Crystal & Symmetry & Functional & Result & lab value \\
\hline
CaZn3S4 & Amm2 & GGA-PBE & mass per unit volume 3.177 g/cc; average nearest-neighbor distance 2.389 angstrom; a-axis lattice constant 3.986 angstrom; unit cell dimension b 9.572 angstrom; c 9.984 angstrom; mean bond length between the S site and its 4 nearest neighbours 2.460 angstrom & - \\
Si$_{2}$CO$_{6}$ & C222, orthorhombic & GGA-PBE & mass per unit volume 2.562 g/cc; average nearest-neighbor distance 1.489 angstrom; a-axis lattice constant 4.927 angstrom; unit cell dimension b 8.174 angstrom; c 5.284 angstrom; mean bond length between the C site and its 4 nearest neighbours 1.385 angstrom & - \\
IrNiCu & P3m1, trigonal & GGA-PBE & mass per unit volume 13.65 g/cc; average nearest-neighbor distance 2.543 angstrom; a-axis lattice constant 2.652 angstrom; c 6.284 angstrom; mean bond length between the Ir site and its 12 nearest neighbours 2.640 angstrom & - \\
MgCuO₂ & Amm2 & rev-vdW-DF2 & mass per unit volume 4.770 g/cc; average nearest-neighbor distance 2.017 angstrom; a-axis lattice constant 2.870 angstrom; unit cell dimension b 2.832 angstrom; c 10.27 angstrom; mean bond length between the Cu site and its 5 nearest neighbours 2.079 angstrom & - \\
CsRbSiBrI5 & Imm2 & GGA-PBEsol & mass per unit volume 4.612 g/cc; average nearest-neighbor distance 2.890 angstrom; a-axis lattice constant 7.887 angstrom; unit cell dimension b 7.928 angstrom; c 11.07 angstrom; mean bond length between the Si site and its 6 nearest neighbours 2.626 angstrom & - \\
Pb$_{3}$Zn$_{3}$S$_{5}$Se & P3m1, trigonal & GGA-PBEsol & mass per unit volume 5.684 g/cc; average nearest-neighbor distance 2.487 angstrom; a-axis lattice constant 3.891 angstrom; c 23.55 angstrom; mean bond length between the Pb site and its 4 nearest neighbours 2.856 angstrom & - \\
LiVSe$_{2}$ & R$\bar{3}$m, rhombohedral & GGA-PBEsol & mass per unit volume 5.029 g/cc; average nearest-neighbor distance 2.579 angstrom; a-axis lattice constant 3.637 angstrom; c 18.66 angstrom; mean bond length between the Li site and its 6 nearest neighbours 2.685 angstrom & - \\
FeMoPSb & P3m1 & GGA-PBEsol & mass per unit volume 8.293 g/cc; average nearest-neighbor distance 2.381 angstrom; a-axis lattice constant 3.281 angstrom; c 6.542 angstrom; mean bond length between the Sb site and its 6 nearest neighbours 2.684 angstrom & - \\
CdMgSTe & P3m1, trigonal & GGA-PBEsol & mass per unit volume 4.335 g/cc; average nearest-neighbor distance 2.547 angstrom; a-axis lattice constant 4.314 angstrom; c 7.043 angstrom; mean bond length between the Mg site and its 4 nearest neighbours 2.652 angstrom & - \\
GaIn7N8 & Pmm2 & GGA-PBEsol & mass per unit volume 6.837 g/cc; average nearest-neighbor distance 2.103 angstrom; a-axis lattice constant 3.479 angstrom; unit cell dimension b 6.973 angstrom; c 9.866 angstrom; mean bond length between the In site and its 4 nearest neighbours 2.155 angstrom & - \\
Zr5Al2C3 & R-3m & GGA-PBEsol & mass per unit volume 5.605 g/cc; average nearest-neighbor distance 2.424 angstrom; a-axis lattice constant 3.301 angstrom; c 51.44 angstrom; mean radius of the first coordination shell around the zirconium site 2.296 angstrom & - \\
LiBSiO$_{4}$ & I$\bar{4}$, tetragonal & GGA-PBE & mass per unit volume 2.681 g/cc; average nearest-neighbor distance 1.585 angstrom; a-axis lattice constant 4.441 angstrom; c 6.899 angstrom; mean bond length between the Si site and its 4 nearest neighbours 1.646 angstrom & a = 4.379, c = 6.778 Å (single crystal, single-crystal diffraction) \\
Ag$_{2}$AuSn & F$\bar{4}$3m, cubic & GGA-PBEsol & mass per unit volume 11.94 g/cc; average nearest-neighbor distance 2.884 angstrom; a-axis lattice constant 6.661 angstrom; mean bond length between the Au site and its 8 nearest neighbours 2.884 angstrom & - \\
MgSnO2 & R-3m & GGA-PBEsol & mass per unit volume 5.813 g/cc; average nearest-neighbor distance 2.246 angstrom; a-axis lattice constant 3.189 angstrom; c 17.03 angstrom; mean bond length between the Sn site and its 6 nearest neighbours 2.517 angstrom & - \\
KLiZrS$_{3}$ & Cmcm, orthorhombic & GGA-PBE & mass per unit volume 2.873 g/cc; average nearest-neighbor distance 2.520 angstrom; a-axis lattice constant 3.822 angstrom; unit cell dimension b 14.10 angstrom; c 10.02 angstrom; mean bond length between the Li site and its 4 nearest neighbours 2.327 angstrom & - \\
Ga$_{2}$InN$_{3}$ & I4/mmm, tetragonal & GGA-PBEsol & mass per unit volume 7.725 g/cc; average nearest-neighbor distance 2.080 angstrom; a-axis lattice constant 3.119 angstrom; c 13.09 angstrom; mean bond length between the Ga site and its 6 nearest neighbours 2.182 angstrom & - \\
GeCd$_{3}$Zn$_{2}$O$_{6}$ & P3m1, trigonal & GGA-PBE & mass per unit volume 5.862 g/cc; average nearest-neighbor distance 2.061 angstrom; a-axis lattice constant 3.562 angstrom; c 32.83 angstrom; mean bond length between the Ge site and its 4 nearest neighbours 2.026 angstrom & - \\
ZrSiO4 & I-4m2 & GGA-PBEsol & mass per unit volume 4.447 g/cc; average nearest-neighbor distance 1.832 angstrom; a-axis lattice constant 3.718 angstrom; c 9.904 angstrom; mean bond length between the Zr site and its 6 nearest neighbours 2.061 angstrom & ZrSiO4 (zircon, I41/amd): density 4.56 g/cm³ \\
Mg$_{4}$PTe$_{2}$Br & Pmm2, orthorhombic & GGA-PBE & mass per unit volume 3.056 g/cc; average nearest-neighbor distance 2.591 angstrom; a-axis lattice constant 4.473 angstrom; unit cell dimension b 9.094 angstrom; c 6.189 angstrom; mean radius of the first coordination shell around the magnesium site 2.600 angstrom & - \\
HfZrN2 & P3m1 & GGA-PBEsol & mass per unit volume 10.69 g/cc; average nearest-neighbor distance 2.256 angstrom; a-axis lattice constant 3.142 angstrom; c 21.66 angstrom & - \\
ScLiF4 & R-3m & GGA-PBE & mass per unit volume 3.077 g/cc; average nearest-neighbor distance 2.121 angstrom; a-axis lattice constant 3.721 angstrom; c 17.27 angstrom; mean bond length between the Li site and its 8 nearest neighbours 2.333 angstrom & - \\
Ru2PtAgAl2 & P4mm & GGA-PBE & mass per unit volume 10.45 g/cc; average nearest-neighbor distance 2.635 angstrom; a-axis lattice constant 2.962 angstrom; c 10.12 angstrom; mean bond length between the Ag site and its 13 nearest neighbours 2.888 angstrom & - \\
layered lithium titanium disulfide & P$\bar{3}$m1, trigonal & LDA & mass per unit volume 3.352 g/cc; average nearest-neighbor distance 2.440 angstrom; a-axis lattice constant 3.349 angstrom; c 6.066 angstrom; mean bond length between the Ti site and its 6 nearest neighbours 2.422 angstrom & a = 3.435, c = 6.18 Å (filled CdI2 type) \\
K₂InBiI₆ & Fm3̄m & GGA-PBEsol & mass per unit volume 4.120 g/cc; average nearest-neighbor distance 3.319 angstrom; a-axis lattice constant 12.33 angstrom; mean bond length between the In site and its 6 nearest neighbours 3.116 angstrom & - \\